{"formula": "Th3P4-type U3As4", "sg": "I-43d", "xc": "r2SCAN+rVV10", "volume [A^3/atom]": 22.4}
{"formula": "ZnSrSiS4", "sg": "Ama2", "xc": "DFT-HSE06", "volume [A^3/atom]": 23.3}
{"formula": "V2Ca2BaO8", "sg": "P-3", "xc": "r2SCAN+U", "volume [A^3/atom]": 19.2}
{"formula": "In31RuP32", "sg": "Cmm2", "xc": "r2SCAN+rVV10", "volume [A^3/atom]": 25.2}
{"formula": "Zr6ON2", "sg": "Pnnm", "xc": "DFT-r2SCAN", "volume [A^3/atom]": 16.1}
{"formula": "CuCa2", "sg": "Pnma", "xc": "optB86b-vdW", "volume [A^3/atom]": 29.3}
{"formula": "Sc2Se2S", "sg": "C2/m", "xc": "DFT-r2SCAN", "volume [A^3/atom]": 23.2}
{"formula": "TiLa5Rb18Sb12O36", "sg": "C2/m", "xc": "DFT-HSE06", "volume [A^3/atom]": 21.2}
{"formula": "α-Ga4GeO8", "xc": "DFT-HSE06", "volume [A^3/atom]": 10.9, "experimental value": "volume 10.84 Å³/atom (diffraction)"}
{"formula": "Sn8CoPb23Te32", "sg": "Cm", "xc": "r2SCAN+rVV10", "volume [A^3/atom]": 33.5}
{"formula": "Ta2N3", "sg": "P21/m", "xc": "OFR2", "volume [A^3/atom]": 9.9}
{"formula": "Ba6Pt3Au", "sg": "P21/m", "xc": "DFT-r2SCAN", "volume [A^3/atom]": 37.6}
{"formula": "Sc(SeO3)Cl", "sg": "Pnma", "xc": "r2SCAN+rVV10", "volume [A^3/atom]": 15.9}
{"formula": "orthorhombic CaTiO3", "sg": "Pnma", "xc": "DFT-r2SCAN", "volume [A^3/atom]": 11.1, "experimental value": "volume 11.18 Å³/atom (diffraction)"}
{"formula": "Ag13Ga2", "sg": "P-1", "xc": "DFT-r2SCAN", "volume [A^3/atom]": 17.1}
{"formula": "CsTeF5", "sg": "Pbcm", "xc": "r2SCAN+rVV10", "volume [A^3/atom]": 18.9}
{"formula": "BiGa17O42As6", "sg": "P1", "xc": "r2SCANh", "volume [A^3/atom]": 11.7}
{"formula": "RhHf5Sb2", "sg": "I4/mcm", "xc": "DFT-r2SCAN", "volume [A^3/atom]": 20.7}
{"formula": "GaY2Si", "sg": "P21/m", "xc": "DFT-r2SCAN", "volume [A^3/atom]": 22.8}
{"formula": "CoO2", "sg": "I4/m", "xc": "DFT-HSE06", "volume [A^3/atom]": 10.3, "experimental value": "CoO2 (Cm): volume 10.12 Å³/atom (diffraction)"}
{"formula": "D03 GaFe3", "sg": "Fm-3m", "xc": "DFT-r2SCAN", "volume [A^3/atom]": 12.1, "experimental value": "GaFe3 (Pm-3m): volume 12.67 Å³/atom (diffraction)"}
{"formula": "Sn7SiO40S8", "sg": "P-1", "xc": "r2SCANh", "volume [A^3/atom]": 12.6}
{"formula": "Pt4Te3Cl4", "sg": "P-1", "xc": "HSE06+D3", "volume [A^3/atom]": 23.8}
{"formula": "Ni3CuO4", "sg": "Cmmm", "xc": "r2SCAN+U+rVV10", "volume [A^3/atom]": 9.2}
{"formula": "Ga3AsTe3", "sg": "Cm", "xc": "r2SCAN+rVV10", "volume [A^3/atom]": 28.3}
{"formula": "Ta6C5", "sg": "C2/m", "xc": "DFT-r2SCAN", "volume [A^3/atom]": 11.9}
{"formula": "AgCuCdSiS4", "sg": "Pc", "xc": "r2SCAN+rVV10", "volume [A^3/atom]": 20.3}
{"formula": "α-Fe2O3", "sg": "R-3c", "xc": "DFT-r2SCAN", "volume [A^3/atom]": 9.9, "experimental value": "volume 10.06 Å³/atom (diffraction)"}
{"formula": "WTi2", "sg": "P-3m1", "xc": "DFT-PBEsol", "volume [A^3/atom]": 15.9}
{"formula": "AlCd2CuTe4", "sg": "Pmn21", "xc": "HSE06+D3", "volume [A^3/atom]": 29.7}
{"formula": "VCu16Gd15O48", "sg": "R3", "xc": "DFT-HSE06", "volume [A^3/atom]": 11.0}
{"formula": "Al2Fe3Si4", "sg": "Cmcm", "xc": "DFT-r2SCAN", "volume [A^3/atom]": 12.2, "experimental value": "volume 12.81 Å³/atom (293 K, diffraction)"}